La2AlSi [P2_1/m, #11] was studied in AM05 (remark: doubtful: it includes the strain energy of another functional's geometry), where its ΔE_f equals -0.56 eV/atom.
Within LDA, Cu2Bi2O2SSe [P4mm, #99] (remark: doubtful: it includes the strain energy of another functional's geometry) is found to have a ΔE_f of -0.70 eV/atom.
Within MACE-MPA-0 (machine-learned potential), La6NO5 [C2/m, #12] is found to have a ΔE_f of -2.76 eV/atom.
MgAg2SiTe4 [I-42m, #121] was studied in SCAN (remark: doubtful: it includes the strain energy of another functional's geometry), where its ΔE_f equals -0.28 eV/atom.
Within r²SCAN, ordered Sn1.5Si1.5N4 [Cc, #9] (remark: doubtful: two programs disagree under PBEsol) is found to have a ΔE_f of -0.45 eV/atom.
Within SOGGA, K2MgH3F [Immm, #71] (remark: doubtful: it includes the strain energy of another functional's geometry) is found to have a ΔE_f of -0.95 eV/atom.
MgPb7Se8 [C2/m, #12] was studied in PBEsol, where its ΔE_f equals -0.61 eV/atom.
ordered HfSe0.5Te1.5 [Pm, #6] was studied in r2SCAN+D3(BJ), where its ΔE_f equals -1.12 eV/atom.
Pb2CN2Br2 [C2/m, #12] was studied in AM05 (remark: doubtful: it includes the strain energy of another functional's geometry), where its ΔE_f equals -0.37 eV/atom.
Within PBEsol, Ac2La4O8IBr [I4/mmm] is found to have a ΔE_f of -3.31 eV/atom.
Within r²SCAN, Ba3In2Ge4 [C2/m, #12] is found to have a ΔE_f of -0.61 eV/atom.
Within r²SCAN, Bi3Se3O [P6_3/m, #176] is found to have a ΔE_f of -0.52 eV/atom.
In5Te2SeS2 [R-3m, #166] was studied in r2SCAN+SOC (remark: doubtful: it includes the strain energy of another functional's geometry), where its ΔE_f equals -0.46 eV/atom.
Within SCAN, VMoNi8 [P4/m, #83] (remark: doubtful: it includes the strain energy of another functional's geometry) is found to have a ΔE_f of -0.09 eV/atom.
Within r²SCAN, CoPt5 [P-62m, #189] is found to have a ΔE_f of -0.01 eV/atom.
Zn2GaNO2 [Cmc2_1, #36] was studied in HSE06, where its ΔE_f equals -1.20 eV/atom.
YIn5O9 [Cm, #8] was studied in TM (remark: doubtful: it includes the strain energy of another functional's geometry), where its ΔE_f equals -2.01 eV/atom.
Within SevenNet-l3i5+D3(BJ) (machine-learned potential), Al4In3GaN8 [Cm] is found to have a ΔE_f of -0.75 eV/atom.
Within LDA, La2AgSi [P21/m] (remark: doubtful: it includes the strain energy of another functional's geometry) is found to have a ΔE_f of -0.41 eV/atom.
Sn3Ge2Si [Cm, #8] was studied in PET-OMAD-S (machine-learned potential), where its ΔE_f equals 0.06 eV/atom.
Ba5Ga [P4/mmm, #123] was studied in rVV10, where its ΔE_f equals -0.12 eV/atom.
Sr3Pt [P6322] was studied in PBEsol, where its ΔE_f equals -0.50 eV/atom.
Within LAK, fischesserite (Ag3AuSe2) (remark: doubtful: it includes the strain energy of another functional's geometry) is found to have a ΔE_f of -0.17 eV/atom. Measurements on it find a formation enthalpy of -77 kJ/mol (at 298 K, by galvanic cell measurements).
ordered Ta0.5Nb1.5Ga [Amm2, #38] was studied in PET-OMAD-S (machine-learned potential), where its ΔE_f equals -0.16 eV/atom.
Ba3As2Sb [P-62m, #189] was studied in PBEsol, where its ΔE_f equals -1.01 eV/atom.
LaLuCu2O5 [Cm, #8] was studied in HSE06 (remark: doubtful: it includes the strain energy of another functional's geometry), where its ΔE_f equals -2.18 eV/atom.
Within r2SCAN+SOC, Ca2Rh [I4/mcm, #140] is found to have a ΔE_f of -0.33 eV/atom.
Bi3TeSe3 [P21/m] was studied in r2SCAN+SOC (remark: doubtful: it includes the strain energy of another functional's geometry), where its ΔE_f equals -0.21 eV/atom.
ThSi2-type USi2 was studied in HSE06 (remark: doubtful: it includes the strain energy of another functional's geometry), where its ΔE_f equals -0.31 eV/atom. Measurements on it find a formation enthalpy of -131 kJ/mol (direct-reaction calorimetry).
Within PBEsol, SrLaCuTe3 [P2_1/m, #11] is found to have a ΔE_f of -1.22 eV/atom.
Within LDA, Mg3Sc4Al [P4/mmm, #123] (remark: doubtful: it includes the strain energy of another functional's geometry) is found to have a ΔE_f of -0.13 eV/atom.
In3Bi3TeSe5 [Cm, #8] was studied in r²SCAN, where its ΔE_f equals -0.37 eV/atom.